Calculated properties

Within HSE06 hybrid DFT, FeBa2SbS5 in Pnma is found to have a calculated band gap of 2.26 eV. In the lab, it shows a band gap of 0.95 eV (orthorhombic Pnma, powder, UV-vis-NIR absorption).
Heusler SnFeRu2 was studied in r2SCAN meta-GGA, where its electrons per atom (filled shells, Sn 5p) equals 2.7 and its band centre from the Fermi level (filled shells, Sn 5p) equals -4.08 eV.
Cu2HgIn2S5 in Cm was studied in HSE06 with spin–orbit coupling, where its electron mass in the lightest direction equals 0.12 m_e, its electron mass in the heaviest direction equals 0.14 m_e, its electron density of states mass equals 0.13 m_e, its effective density of conduction states at 300 K equals 1.1e+18 per cm³, its hole mass equals 0.70 m_e and its hole mass in the lightest direction equals 0.29 m_e.
intermetallic NiRh2Pt in P4mm was studied in r2SCAN meta-GGA, where its volume equals 13.4 Å³/atom.
the magnesium mercury telluride MgHgTe2 in P3m1 was studied in r²SCAN+rVV10, where its calculated least direct gap slope with log volume equals -2.12 eV and its hydrostatic bulk modulus equals 38.4 GPa.
intermetallic ZrTiAl in P6_3/mmc was studied in r2SCAN meta-GGA, where its resistivity times mean free path along worst axis equals 14.9 ×10⁻¹⁶ Ω m².
Within r2SCAN meta-GGA, CuCeOTe in P2_1/m is found to have a net magnetic moment of 0.25 μB/atom.
the calcium terbium uranium oxide Ca2TbUO6 in R3 was studied in r²SCAN+U, where its formation energy equals -3.60 eV/atom.
intermetallic Ca2Rh2Al in Immm was studied in r2SCAN meta-GGA, where its calculated band gap equals 0.00 eV.
Within r²SCAN+rVV10, SrSnSb in P4/nmm is found to have an absorption of a small sphere in water (400 to 700 nm) of 21 μm²/μm³ and an absorption of a small sphere in water (700 to 1350 nm) of 7.5 μm²/μm³.
C18H8F16I2N4 in P-1 was studied in r²SCAN+rVV10, where its electrons per atom (filled shells, I 5p) equals 4.9, its band centre from the valence band top (filled shells, I 5p) equals -1.02 eV, its electrons per atom (filled shells, F 2p) equals 5.2 and its band centre from the valence band top (filled shells, F 2p) equals -6.27 eV.
BaSrPd4Si2 in P-6m2 was studied in r2SCAN meta-GGA, where its reflectance (450 nm) equals 42 %, its reflectance (550 nm) equals 45 %, its reflectance (633 nm) equals 64 % and its reflectance (650 nm) equals 67 %.